{"compound": "Mn5HgS2Te4", "space_group": "P3m1", "method": "PET-OMat-S (machine-learned potential)", "remark": "not the ground state", "volume per atom [Å3/atom]": 29.2}
{"compound": "rhombohedral AuIn2Pd2Sb", "space_group": "R-3m", "method": "LDA", "volume per atom [Å3/atom]": 19.5}
{"compound": "tetragonal TaNbCo4Al6", "space_group": "I4/mmm", "method": "HSE06", "volume per atom [Å3/atom]": 12.9}
{"compound": "zinc-blende InSb", "space_group": "F-43m", "system": "at 1 GPa", "method": "r²SCAN", "volume per atom [Å3/atom]": 34.5, "experiment": "InSb (F-43m) at ambient pressure: volume 33.85 Å³/atom (diffraction)"}